DFT results

We ran DFT-PBEsol on K3NbO8 (space group I-42m) (-1% biaxial strain parallel to (110)) and found that its volume is 15 Å³/atom.
When dhcp palladium (space group P63/mmc) is calculated with EAM (force field), the volume is 15 Å³/atom. In experiments on Pd (Fm-3m), the volume is 14.75 Å³/atom (diffraction).
We ran PET-MAD-S 1.6 (machine-learned potential) on TiMoN2 (space group P-6m2) ([0001] axis strained uniaxially by +0.5%) and found that its volume is 10 Å³/atom.
We ran optB88-vdW on SnZnS2 (space group P-6m2) and found that its volume is 28 Å³/atom.
We ran DFT-PBE on MgBi2 (space group P6/mmm) and found that its volume is 30 Å³/atom.
When Mn3GaN (manganese gallium nitride) (space group Pm-3m) is calculated with AM05, the volume is 10 Å³/atom. Experimentally, it has a volume of 11.85 Å³/atom (diffraction).
When SnSi2Ge3 (space group Cc) is calculated with DFT-PBE, the volume is 24 Å³/atom.
We ran revPBE+D3 on GeSiO4 (space group C2221) (+1% biaxial strain in the (001) plane) and found that its volume is 13 Å³/atom.
When Ni3Al (trinickel aluminide) (space group Fm-3m) is calculated with DFT-PBE, the volume is 11 Å³/atom.
We ran DFT-PBEsol on Ti5Nb (space group Pmm2) and found that its volume is 17 Å³/atom.
When TiCd2 (space group P63/mmc) is calculated with SevenNet-l3i5 (machine-learned potential), the volume is 21 Å³/atom.
When ordered ZnSe0.5Te0.5 (space group R3m) is calculated with Stillinger-Weber (force field), the volume is 26 Å³/atom.
When TaSi5C6 (space group P3m1) (+1% biaxial strain parallel to (0001)) is calculated with DFT-PBE, the volume is 11 Å³/atom.
We ran WC on NbP (niobium phosphide) (space group Fm-3m) and found that its volume is 16 Å³/atom.
When 1T-tin diselenide (-1.2% biaxial strain parallel to (0001)) is calculated with revPBE+D3(BJ), the volume is 24 Å³/atom. Measurements on unstrained SnSe2 (P-3m1) find a volume of 25.74 Å³/atom (diffraction).
When WMoSe4 (space group Pmma) (+1% biaxial strain in the (001) plane) is calculated with PBE+D3(BJ), the volume is 20 Å³/atom.